Calculated properties

With PBEsol, we obtain for GeSi5W3 (No. 42) (at 2.5 GPa) a largest Ge–ligand distance in the first coordination shell of 2.646 Å and a dilatation ΔV/V of -1.080 %.

With PBE, we obtain for ZrTiO4 (Pmn21) (-1.5% biaxial strain in the (001) plane, other dimensions held) an average nearest-neighbour interatomic distance of 1.990 Å, a shortest bond length from Ti to its first coordination sphere of 1.931 Å and a largest Ti–ligand distance in the first coordination shell of 2.018 Å.

With PBE0@PBE, we obtain for hexagonal GaP a calculated bandgap of 2.83 eV. In experiments on GaP (wurtzite, P63mc), the band gap is 2.13 eV (nanostructure, 4 K).

With PBE, we obtain for In5P4Sb (I-4) a calculated minimum direct band gap of 0.407 eV.

With r²SCAN, we obtain for CO4Sn (No. 150) a directionally averaged hole effective mass (harmonic mean) of 0.686 mₑ.

Calculations on ordered Al0.25In0.75As (No. 215) with r²SCANh yield a calculated bandgap of 0.97 eV.

Calculations on GeO4Ti (No. 65) (on the lattice of SnGeO4) with MACE-MPA-0 (machine-learned potential) yield a minimum optical phonon frequency ω_min at the Γ point (imaginary modes negative) of -126.2 cm^-1.

Calculations on Al4AuCu (No. 97) (+2% uniaxial strain along [001]) with PBEsol yield a density of states within about 0.2 eV of the Fermi energy of 0.353 states/eV per atom, a strain energy of 3.263 meV per atom and a uniaxial stress σ (positive in tension) of 3.135 GPa.